Q: What does HSE06@PBE give for alpha-NaOH (Cmcm) (-3% uniaxial strain along [010])?
A: The calculated direct gap E<sub>g</sub>,dir is 4.675 eV.

Task: estimate the GFN1-xTB (tight binding) result for Ge<sub>2</sub>Si (Imm2) (at a pressure of 2 GPa) (remark: doubtful: the gap is so narrow that the bands may be inverted).
Answer: directional harmonic mean hole mass ⟨1/m<sub>h</sub>*⟩⁻¹ 0.162 m_0

Q: What does MACE-MPA-0 (machine-learned potential) give for ordered BeTe<sub>0.25</sub>S<sub>1.75</sub> (F-43m)?
A: The bulk modulus is 47 GPa.

Task: estimate the DFT (PBE) result for Ta<sub>2</sub>CdO<sub>6</sub> (P4<sub>2</sub>/mnm) (constrained to the MgTa<sub>2</sub>O<sub>6</sub> lattice).
Answer: calculated electronic band gap 3.2 eV

Task: estimate the revPBE result for gamma′-AlNi<sub>3</sub>.
Answer: near-Fermi-level density of states (DOS, window half-width ≈ 0.2 eV) 0.933 states/eV per atom, mean carrier speed at the Fermi energy 2.315 10⁵ m/s, spin polarisation in the vicinity of the Fermi level -31.74 % and highest spin magnetic moment among all atomic sites 0.208 μB
When it is measured, the ordered moment is 0.075 μB (cubic Cu3Au type (L1_2), for Ni, magnetisation).

Task: estimate the r2SCAN+rVV10 result for HfPdS4 (P2/m).
Answer: ⟨d⟩ from the S site to its 3 NNs 2.479 angstrom

Q: What does DFT (PBE) give for Co<sub>9</sub>NbTaTi (Amm2) (+1% [100] uniaxial strain)?
A: The unit-cell edge length a is 3.656 angstrom, the unit-cell edge length b is 5.103 angstrom, the unit cell dimension c is 15.31 angstrom, the mass density is 9.911 g cm⁻³, the nearest-neighbor distance averaged over all atoms is 2.531 angstrom and the d<sub>min</sub>(Co–first shell) is 2.510 angstrom.

Task: estimate the DFT (PBEsol) result for InSc<sub>2</sub>YN<sub>4</sub> (Pmm2) (+1% equibiaxial strain in (001)).
Answer: longest Y–neighbour distance in the first coordination sphere 2.387 angstrom and strain component in the direction normal to (001) -0.542 %